Calculated properties

Formula & Space group & System & Functional & Remark & Result & expt. \\
\hline
NbMnRuIr & F$\bar{4}$3m & (111) in-plane biaxial strain of +1% & HSE06 & - & D(E) averaged from about 0.2 eV below to about 0.2 eV above E$_{F}$ 0.116 states/eV per atom; electron spin polarization in an energy window around E$_{F}$ -7.82 %; maximum spin magnetic moment on a single atom 4.295 μ_B; strain-induced change in total energy 4.260 meV/atom; mean in-plane normal stress in the tension-positive convention 4.503 GPa & - \\
Cu$_{3}$Ge & Pm$\bar{3}$m & - & PBEsol & - & e-ph coupling constant 0.318; electronic mean free path ℓ at 300 K 12.90 nm & - \\
Ba$_{3}$Sc$_{2}$S$_{6}$ & I4/mmm & - & r2SCAN & - & softest optical mode frequency at q = 0 (negative if unstable) 44.35 cm^-1; mean clamped-ion dielectric constant 5.224; static refractive index n(0) averaged over directions 2.285 & - \\
BaNiBr$_{6}$ & R$\bar{3}$m & - & HSE06 & - & ΔH$_{f}$ -1.08 eV atom⁻¹ & - \\
alpha-PbO2-type SnO2 & Pbcn & +0.8% biaxial strain in the (001) plane & HSE06 & - & calculated E$_{g}$ (direct) 3.042 eV & SnO2 (Pbcn): band gap = 3.74 eV (film, optical transmission) \\
CaTlInBr4 & Cm & - & r2SCAN & - & calculated band gap E$_{g}$ 3.24 eV & - \\
Ti$_{2}$Se & P6$_{3}$/mmc & at the lattice parameters of Hf$_{2}$Se & PBEsol & without LO-TO splitting & ω$_{max}$(Γ) 230 cm^-1 & - \\
Ba$_{3}$Au$_{2}$Zn$_{2}$As$_{4}$ & P$\bar{3}$m1 & ε_[1$\bar{1}$00] = -1.5%, uniaxial & HSE06 & - & calculated E$_{g}$ (direct) 0.152 eV; strain-induced change in total energy 2.364 meV/atom; uniaxial stress (+ tensile, − compressive) -1.756 GPa & - \\
anhydrous copper nitroprusside (FeCuC$_{5}$N$_{6}$O) & - & (001) in-plane biaxial strain of -2.4% & r2SCAN+rVV10 & - & maximum spin magnetic moment on a single atom 0.712 μ_B; strain-induced change in total energy 13.80 meV/atom; mean in-plane normal stress in the tension-positive convention -5.062 GPa & - \\
NiZnSi & P4$_{2}$/mmc & - & PBEsol+DMFT & - & largest long-lived d-shell local moment in the paramagnetic state 0.028 μ_B; largest instantaneous d-electron local moment 0.928 μ_B; quasiparticle mass enhancement 1/Z 1.094 & - \\
ZnCrO$_{4}$ & P2/c & - & PBEsol & - & calculated E$_{g}$ (direct) 0.689 eV & - \\
Mg$_{2}$PdO$_{4}$ & Cmmm & - & r2SCAN & - & volume 10.8 Å3/atom & - \\
ordered RuAs$_{1.5}$P$_{0.5}$ & Pm & - & PBEsol+DMFT & - & calculated band gap E$_{g}$ 0.42 eV & - \\
Zn2SnSiO6 & R3 & +2.4% biaxial strain in the (11-20) plane & PBEsol & without LO-TO splitting & ω$_{max}$(Γ) 714 cm^-1 & - \\
AlNbO$_{4}$ & I4$_{1}$md & - & PBEsol & - & average electron effective mass 1.63 m₀ & - \\
Ca$_{2}$AlC$_{4}$ & I4/mmm & - & r2SCAN+D3(BJ) & - & calculated band gap E$_{g}$ 0.00 eV & - \\
SrMg$_{2}$ZnGa & I4mm & - & PET-OMAD-S (machine-learned potential) & - & bulk elastic modulus 39 GPa & - \\
MnCuZn$_{6}$ & P4/mmm & (001) in-plane biaxial strain of -2% & r2SCAN & - & magnetization M 0.44 μB/atom & - \\
RbMgAsBr$_{3}$Cl$_{3}$ & P1 & - & PET-OMat-S (machine-learned potential) & - & Voigt–Reuss–Hill shear modulus 5.84 GPa; Young's modulus (Voigt–Reuss–Hill average) 15.44 GPa; maximum phonon frequency at Γ (simulation cell) 287.3 cm^-1; excess enthalpy over a mechanical mixture of P312 RbMgAsCl$_{6}$ and P312 RbMgAsBr$_{6}$ -0.094 meV/atom; Poisson's ratio (Hill) 0.321; longitudinal sound speed in the polycrystalline material 2.752 km s⁻¹ & - \\
Ni3PdCd8 & Pm-3m & on the lattice of Ni3PdIn8 & r2SCAN & without LO-TO splitting & ω$_{max}$(Γ) 177 cm^-1 & - \\
alpha-WCl$_{6}$ & - & - & HSE06+D3 & - & lattice parameter a 6.322 Å; c-axis length 17.20 Å; mass density 3.319 g/cm³; nearest-neighbor distance averaged over all atoms 2.280 Å; minimum first-shell coordination distance d$_{min}$ of Cl 2.280 Å; maximum distance from Cl to its first-shell neighbors 2.280 Å & a = 6.088, c = 16.68 Å (α), density = 3.52 g/cm³ (rhombohedral, 298 K) \\
CsAcTe$_{2}$ & P6$_{3}$/mmc & - & PET-MAD-S 1.6 (machine-learned potential) & without LO-TO splitting & ω$_{max}$(Γ) 116 cm^-1 & - \\
ZrNbCB & P4/mmm & - & MACE-MPA-0 (machine-learned potential) & - & volume 13.0 Å3/atom & - \\
YScCu & I4mm & - & r2SCAN & doubtful & phonon-limited resistivity along the c axis at 300 K 179.6 μΩ-cm & - \\